First-principles data

Formula  Space group  experiment  Method  Result
tetragonal LaZrN2  P4/nmm, no. 129  -  DFT (r2SCAN)  formation energy -1.6 eV/atom
rhombohedral barium cerium oxide  R-3c, no. 167  BaCeO3 (Pnma): optical gap 4.1 eV (at an unstated temperature, by optical absorption spectroscopy)  hybrid DFT (HSE06)  theoretical band gap 4.1 eV